DFT results

GFN1-xTB (tight binding) gives ordered InP₀.₅As₀.₂₅Sb₀.₂₅ (P4̄m2, #115) (under 6 GPa) a V/N of 26 A^3/atom.
PBEsol gives C1 Mg2 (Fm3̄m, #225) a V/N of 13 A^3/atom.
PET-OMat-S (machine-learned potential) predicts that FeCuB8 (C2/m) has a V/N of 8 A^3/atom.
r2SCAN gives ordered Cd₀.₅Hg₀.₅Se₀.₅Te₀.₅ (R3m, #160) a V/N of 32 A^3/atom.
PET-OMat-S (machine-learned potential) gives Al1 La2 O6 Sc1 (R3̄, #148) (biaxially strained by -1% in the (0001) plane) a V/N of 12 A^3/atom.
TPSS gives fcc Au a V/N of 17 A^3/atom. Experimentally, Au (Fm-3m) has a volume of 16.96 Å³/atom (diffraction).
rev-vdW-DF2 predicts that ordered Sn₀.₂Ge₀.₈Se₀.₂Te₀.₈ (R3m, #160) has a V/N of 28 A^3/atom.
PBE+D3(BJ) gives Ga4 O3 (P2₁/m, #11) a V/N of 13 A^3/atom.
PBEsol predicts that C1 O2 (P4₂/mnm, #136) has a V/N of 9 A^3/atom. When C1 O2 (Pa-3) is measured, the volume is 14.82 Å³/atom (150 K, diffraction).
MACE-MPA-0 (machine-learned potential) gives GeSn4 (R-3m) a V/N of 33 A^3/atom.
PBEsol predicts that Bi1 In1 (Fm3̄m, #225) has a V/N of 30 A^3/atom. When Bi1 In1 (P4/nmm) is measured, the volume is 29.88 Å³/atom (diffraction).
GFN1-xTB (tight binding) predicts that Al1 B7 N8 (Cmm2, #35) (-1% uniaxial deformation along [100]) has a V/N of 10 A^3/atom.
PET-OMat-S (machine-learned potential) gives Co1 Pb2 S4 Zn1 (P4/mmm, #123) (under 3 GPa) a V/N of 24 A^3/atom.
rigid-ion Morse (force field) predicts that O4 Si1 Zr1 (F4̄3m, #216) has a V/N of 24 A^3/atom. Experimentally, O4 Si1 Zr1 (I41/amd) has a volume of 10.88 Å³/atom (diffraction).
PET-MAD-S 1.6 (machine-learned potential) predicts that Al5InN4As2 (Cm) (+1.2% uniaxial strain along [001]) has a V/N of 15 A^3/atom.
LDA predicts that ordered In₀.₅Al₀.₅P (R3m, #160) (-1.2% uniaxial deformation along [112̄0]) has a V/N of 22 A^3/atom.
WC predicts that F6 Na1 Tl1 Zn2 (Pmm2, #25) has a V/N of 13 A^3/atom.
PBE gives Cs1 I3 Tl1 (Fm3̄m, #225) a V/N of 50 A^3/atom.
PBEsol gives Cu2GaAlTe4 (I-4) a V/N of 27 A^3/atom.
MACE-MPA-0 (machine-learned potential) gives RbLuAsI (R3m) (at 1 GPa) a V/N of 33 A^3/atom.
LDA gives ordered Ge₀.₁₂₅Si₀.₈₇₅ (R3m, #160) (biaxially strained by +2% in the (0001) plane) a V/N of 21 A^3/atom.
EAM (force field) predicts that ordered W₀.₅Mo₀.₅ (Cmme, #67) has a V/N of 16 A^3/atom.
PET-OMat-S (machine-learned potential) predicts that rock-salt BaO has a V/N of 22 A^3/atom.
PBE+D3(BJ) gives In2 S2 Se1 (P3̄m1, #164) a V/N of 27 A^3/atom.